First-principles data

SevenNet-0 (machine-learned potential) run on Rb₄SnP₂ (R-3m) finished: B0 = 12 GPa
GGA-PBEsol run on SrGe₂S₃ (P-3m1) finished: Debye characteristic temperature from elastic data = 371.4 K
GW (G0W0@HSE06) run on AgInTe2 (I-42d), -2.4% biaxial strain in the (100) plane, other dimensions held finished: calculated minimum direct energy gap = 1.196 eV [expt.: unstrained AgInTe2 (I-42d): smallest direct gap 1.12 eV (300 K, absorption)]
SevenNet-0 (machine-learned potential) run on AgGaTe2 (C2) finished: volume per atom = 31.8 Å3/atom [expt.: AgGaTe2 (I-42d): volume 29.51 Å³/atom (diffraction)]
vdW-DF-C09 run on Tl2MgSiS4 (I-42m) finished: electron effective mass = 0.30 m₀
r²SCAN run on MgCdZn₂O₄ (P-42m) finished: calculated minimum direct energy gap = 1.290 eV
LDA run on BaMg₄Pb₂Si (P4/mmm) finished: E_form = -0.28 eV atom⁻¹
GGA-PBEsol run on Cd₂AgSn (F-43m) finished: calculated band gap = 0.00 eV